With DFT-LDA, we obtain for CuGeO$_2$ (P4/nmm) (using the SnGeO$_2$ cell parameters) (remark: doubtful) a density of states within about 0.2 eV of the Fermi level of 0.256 states/eV per atom.
Calculations on Pb$_3$TeO$_6$ (Cmcm) with HSE06@PBE yield a calculated band gap of 2.16 eV.
Calculations on manganese cobalt boride (MnCoB$_4$) (Pmm2) (+2.4% biaxial strain parallel to (001), zero out-of-plane strain) with GGA-PBEsol yield a mean distance to the nearest neighbour of 1.896 Å, a shortest distance from Mn to its first shell of neighbours of 2.036 Å and a longest distance from Mn to its first shell of neighbours of 2.129 Å.
With HSE06 hybrid DFT, we obtain for MgSiN$_2$ (P3m1) a calculated smallest direct gap of 2.748 eV. As measured, MgSiN2 (Pna21) has a smallest direct gap of 6.35 eV (film, optical transmittance).
With GFN1-xTB (tight binding), we obtain for ordered Al$_{0.5}$Ga$_{0.5}$As (P$\bar{4}$m2) ((001) plane strained biaxially by +1.6%) an energy relative to the unstrained cell of 2.693 meV/atom and a mean in-plane stress, positive in tension of 1.147 GPa.
With GGA-PBEsol, we obtain for molybdenum aluminum selenide (Mo$_4$AlSe$_8$) (F$\bar{4}$3m) a density of 6.671 g/cm³, a mean distance to the nearest neighbour of 2.435 Å, a lattice constant a of 10.12 Å and a mean distance from the Al site to its 4 nearest neighbours of 2.399 Å.
With SevenNet-0 (machine-learned potential), we obtain for WSO$_6$ (P4mm) a lowest optical phonon at the zone centre (negative if imaginary) of -217.6 cm⁻¹.
Calculations on gallium nitride (GaN) (+2% axial strain along [0001] at fixed cross-section) with GGA-PBEsol yield a lowest optical phonon at the zone centre (negative if imaginary) of 137.6 cm⁻¹, a mean electronic relative permittivity of 5.984 and a long-wavelength refractive index (mean over directions) of 2.446. When unstrained GaN (wurtzite, P63mc) is measured, the electronic permittivity is 5.4 and the refractive index is 2.3 (at 1550 nm).
Calculations on rutile FeF$_2$ ((001) plane strained biaxially by -1%) with r2SCAN meta-GGA yield a calculated band gap of 1.25 eV.
With WC, we obtain for cesium iron gallium sulfide (Cs$_2$FeGaS$_4$) (C2) ((001) plane strained biaxially by -1.5%) a largest spin moment on one atom of 3.512 μB.
Calculations on barium silver arsenide (BaAgAs) (P6$_3$/mmc) ([0001] axis strained uniaxially by +1.5%) with TPSS yield a volume of 28.0 Å³ per atom. When unstrained BaAgAs (P63/mmc) is measured, the volume is 27.32 Å³/atom (diffraction).
With PET-MAD-S 1.6 (machine-learned potential), we obtain for lanthanum aluminum oxide (LaAlO$_3$) (I4/mcm) ([001] axis strained uniaxially by +1.5%) a volume of 10.9 Å³ per atom. When unstrained LaAlO3 (Pm-3m) is measured, the volume is 11.11 Å³/atom (diffraction).